Calculations on Sc$_{2}$HfN$_{3}$ in P$\bar{3}$m1 with r2SCAN yield a V/N of 11.4 A^3/atom.
With r2SCAN, we obtain for LiThNS in R-3m (on the lattice of LiThNSe) an average nearest-neighbor distance of 2.438 Å and a mean S-site bond distance (CN = 4) of 2.545 Å.
With GLLB-SC, we obtain for TiSiC$_{2}$ in P6$_{3}$mc a directionally averaged hole effective mass (harmonic mean) of 0.849 m₀.
Calculations on KNi$_{2}$Se$_{2}$ in I4/mmm (pressure: 8 GPa) with HISS (remark: doubtful: it relaxed to a cell whose proportions differ from the given one's by over 8%) yield a computed band-gap energy of 0.00 eV. Measurements on KNi2Se2 (I4/mmm) at ambient pressure find a band gap of 0 eV (metallic, no gap).
With r2SCAN, we obtain for MgZn$_{3}$Si$_{4}$O$_{12}$ in C2 an effective mass of electrons of 0.48 m₀.
With HSE03, we obtain for Zr8Co2NiPt in P422 a V/N of 18.7 A^3/atom.
Calculations on LaYCuZn in F-43m with PBEsol yield an elastic stiffness coefficient c$_{44}$ of 32.66 GPa, an unscreened plasma energy averaged over polarisation directions of 3.952 eV, an orientation-averaged ρλ product of 13.36 10⁻¹⁶ Ω m², a Hill-averaged Poisson ratio of 0.312, a longitudinal wave velocity of the polycrystalline aggregate of 3.894 km/s and a polycrystalline transverse sound velocity of 2.036 km/s.
Calculations on Ni$_{5}$Ge in Cmmm with PBEsol (remark: without LO-TO splitting) yield a highest Γ-point phonon frequency of 296 1/cm.
Calculations on Pb$_{6}$HgSTe$_{6}$ in R3m with optB86b-vdW yield a computed lowest direct bandgap of 0.640 eV.
Calculations on SrCa$_{5}$Te$_{6}$ in C2/m with r2SCAN yield a V/N of 33.3 A^3/atom.
With LDA (VWN), we obtain for Ge$_{2}$SSe$_{2}$Te in P3m1 a density of states within about 0.2 eV of the Fermi energy of 0.453 states/eV per atom.
Calculations on Cu2HgGeS2Te2 in C2 with HSE06 yield a computed band-gap energy of 0.72 eV.